Calculated properties

compound & space group & system & functional & remark & calculated band gap [eV] & lab value \\
\hline
Y3Pt2AgIn3 & P-62m & (10-10) surface, 6.7 Å film & HSE & - & 0.00 & - \\
orthorhombic ruthenium diboride (1 0 0) surface & - & 10.0 Å film & r²SCAN & - & 0.00 & bulk RuB2 (Pmmn): band gap = 0 eV (a metal, no gap) \\
MgCuSb & P6₃mc & - & HSE & - & 0.00 & - \\
Nb4Mo & I4/m & (110) surface, 15.4 Å film & mBEEF & - & 0.00 & - \\
Nb₃Ga₂C (0 0 1) surface & P4₁32 & 3.5 Å film & HISS+SOC & - & 0.00 & - \\
RbLiCl₂ (1 0 0) surface & P4/nmm & 11.8 Å film & r²SCAN+rVV10 & - & 5.69 & - \\
Ba₄GeBr₄ (0 1 0) surface & C2/m & 9.5 Å film & rev-vdW-DF2 & - & 0.32 & - \\
Ti₂PtNi₂ (1 0 0) surface & P4/mbm & 6.7 Å film & HSE & - & 0.00 & - \\
VCrFe & P4/nmm & (100) surface, 5.7 Å film & GGA-PBEsol & doubtful & 0.00 & - \\
Sc6RuGa2 & P-62m & (10-10) surface, 13.2 Å film & LDA & - & 0.00 & - \\
Sc₃InN₄ (1 0 0) surface & I4/mmm & 4.5 Å film & GGA-PBEsol & - & 1.38 & - \\
TaV2Ru & F-43m & (110) surface, 8.6 Å film & r²SCAN+SOC & - & 0.00 & - \\
SrIr₄Ga₂Ge₄ (0 0 1) surface & I-42m & 4.5 Å film & HSE & - & 0.00 & - \\
MgPd₂Zn (1 1 0) surface & P4/mmm & 6.2 Å film & LDA & - & 0.00 & - \\
ZrTiN (0 1 0) surface & C2/m & 9.5 Å film & HSE & - & 0.00 & - \\
Lu₂MoO₆ (1 0 1) surface & I-42m & 15.4 Å film & HSE & - & 4.67 & - \\